{"formula": "vacancy-ordered double perovskite Cs2PtBr6", "sg": "Fm-3m", "xc": "r2SCAN", "lowest zone-center optical phonon frequency (negative if imaginary) [cm-1]": 42.57, "⟨ε∞⟩": 3.554, "n∞ (orientational average)": 1.885, "ne − no": 0.000, "experiment": "refractive index = 1.972 (powder, at 589 nm, grain immersion in white light)"}
{"formula": "GaAlN₂ (gallium aluminum nitride)", "sg": "Pmn2₁", "xc": "PBEsol", "total (electronic + ionic) dielectric constant": 9.4}
{"formula": "Fe2Ni", "sg": "P-3m1", "xc": "PBEsol", "magnetic moment [μB/atom]": 1.87}
{"formula": "PbMg₃S₂Se₂", "sg": "Cmm2", "case": "on the lattice of CdMg3S2Se2", "xc": "PBEsol", "average nearest-neighbor distance ⟨dNN⟩ [Å]": 2.471, "average distance from the Pb site to its 4 nearest neighbors [Å]": 2.773}
{"formula": "K₂ClBr", "sg": "R3̄m", "case": "+1.5% biaxial strain in the (0001) plane", "xc": "PBEsol", "lowest zone-center optical phonon frequency (negative if imaginary) [cm-1]": 85.45}
{"formula": "GaIn3P2Sb2", "sg": "R3m", "xc": "SevenNet-l3i5 (machine-learned potential)", "remark": "without LO-TO splitting", "highest Γ-point phonon frequency [cm-1]": 312}
{"formula": "ZrNbN2", "sg": "P-6m2", "xc": "WC+SOC", "calculated electronic band gap [eV]": 0.00}
{"formula": "zircon-type ScPO4", "sg": "I41/amd", "case": "+1% biaxial strain in the (001) plane", "xc": "PBEsol", "orientationally averaged effective hole mass (harmonic average) [m0]": 2.432, "energy difference ΔE with respect to the unstrained lattice [meV per atom]": 1.342, "mean in-plane stress σ∥ (positive = tensile) [GPa]": 2.459}
{"formula": "EuNi₂GaSi (europium nickel gallium silicide)", "sg": "I4mm", "xc": "PBE", "density ρ [g/cm³]": 7.296, "average nearest-neighbor distance ⟨dNN⟩ [Å]": 2.491, "unit-cell edge length a [Å]": 4.094, "lattice parameter c [Å]": 9.970, "average distance from the Eu site to its 22 nearest neighbors [Å]": 3.409}
{"formula": "Fe2P-type BaCl₂", "xc": "PBE", "mean atomic volume [A^3/atom]": 30.0, "experiment": "BaCl2 (Fm-3m): volume = 32.95 Å³/atom (diffraction)"}
{"formula": "SrPbRu₂O₆ (strontium lead ruthenium oxide)", "sg": "Imm2", "xc": "MACE-MPA-0 (machine-learned potential)", "mean atomic volume [A^3/atom]": 12.7}
{"formula": "CdZnSe2", "sg": "P-4m2", "xc": "PBE+D3(BJ)", "calculated electronic band gap [eV]": 0.78, "experiment": "CdZnSe2 (alloy, F-43m): band gap = 2.1 eV (experimental value quoted from Adachi's 2009 compilation)"}
{"formula": "Ce₃ZrO₈ (cerium zirconium oxide)", "sg": "P4/mmm", "xc": "PBE+U", "remark": "without LO-TO splitting", "highest Γ-point phonon frequency [cm-1]": 600}
{"formula": "MgLaLuO₄ (magnesium lanthanum lutetium oxide)", "sg": "I4mm", "xc": "LDA", "enthalpy of formation [eV/atom]": -3.48}
{"formula": "HfTiN2", "sg": "P4/mmm", "xc": "r2SCAN", "Debye temperature from elastic wave velocities [K]": 640.3}
{"formula": "CsRbAl2BrCl5", "sg": "Imm2", "xc": "PBEsol", "calculated electronic band gap [eV]": 1.56}
{"formula": "ZrTiO₄ (zirconium titanium oxide)", "sg": "P4/mmm", "xc": "PBEsol", "enthalpy of formation [eV/atom]": -3.17, "experiment": "ZrTiO4 (Pbcn): formation enthalpy = -2024.1 kJ/mol (298 K)"}
{"formula": "Pb2SnTiO6", "sg": "P4/mmm", "xc": "PBEsol", "mean atomic volume [A^3/atom]": 12.8}
{"formula": "pyrite TiO₂", "xc": "PBEsol", "mean atomic volume [A^3/atom]": 9.5, "experiment": "TiO2 (P42/mnm): volume = 10.41 Å³/atom (diffraction)"}
{"formula": "ScVAs₂ (scandium vanadium arsenide)", "sg": "R3̄m", "case": "+1.6% biaxial strain in the (0001) plane, other dimensions held", "xc": "PBEsol", "magnetic moment [μB/atom]": 0.42}
{"formula": "InGa₂As₂Sb", "sg": "Imm2", "case": "+2% biaxial strain in the (001) plane, other dimensions held", "xc": "r2SCAN", "calculated electronic band gap [eV]": 0.00}
{"formula": "InSbTe₃", "sg": "Immm", "xc": "PBE", "mean atomic volume [A^3/atom]": 31.9}
{"formula": "PbTiCl₆ (lead titanium chloride)", "sg": "R3", "xc": "vdW-DF2", "lowest zone-center optical phonon frequency (negative if imaginary) [cm-1]": 35.47}
{"formula": "hcp Zn", "case": "at 5 GPa", "xc": "r2SCAN", "ΔV/V0 [%]": -5.883}
{"formula": "Sn₃GeO₄", "sg": "Cm", "xc": "rev-vdW-DF2", "unit-cell edge length a [Å]": 5.046, "b [Å]": 4.605, "lattice parameter c [Å]": 23.77, "density ρ [g/cm³]": 5.926, "average nearest-neighbor distance ⟨dNN⟩ [Å]": 2.107, "β angle of the conventional unit cell [deg]": 90.90}
{"formula": "PbMgFeH₆ (lead magnesium iron hydride)", "sg": "F4̄3m", "case": "at 4 GPa", "xc": "PBEsol", "calculated minimum vertical band gap [eV]": 0.451}
{"formula": "PbBrI", "sg": "P3m1", "case": "+0.8% biaxial strain in the (0001) plane", "xc": "rev-vdW-DF2", "out-of-plane strain ε⊥ for the (0001) orientation [%]": -0.925}
{"formula": "Ge₃C", "sg": "R3m", "xc": "GFN1-xTB (tight binding)", "bulk modulus B [GPa]": 93}
{"formula": "GeSiO₄", "sg": "Cmmm", "case": "+1.5% biaxial strain in the (001) plane, other dimensions held", "xc": "rigid-ion Morse (force field)", "lowest zone-center optical phonon frequency (negative if imaginary) [cm-1]": 177.8}
{"formula": "TiFePt3Ni3", "sg": "P-4m2", "xc": "MACE-MPA-0 (machine-learned potential)", "remark": "without LO-TO splitting", "highest Γ-point phonon frequency [cm-1]": 237}
{"formula": "Cd₃SnTe₄ (cadmium tin telluride)", "sg": "Pm3̄m", "xc": "PET-OMat-S (machine-learned potential)", "mean atomic volume [A^3/atom]": 29.7}
{"formula": "Zn₃S₂Se", "sg": "P3m1", "case": "+2.4% biaxial strain in the (11-20) plane, other dimensions held", "xc": "PBE", "remark": "without LO-TO splitting", "highest Γ-point phonon frequency [cm-1]": 296}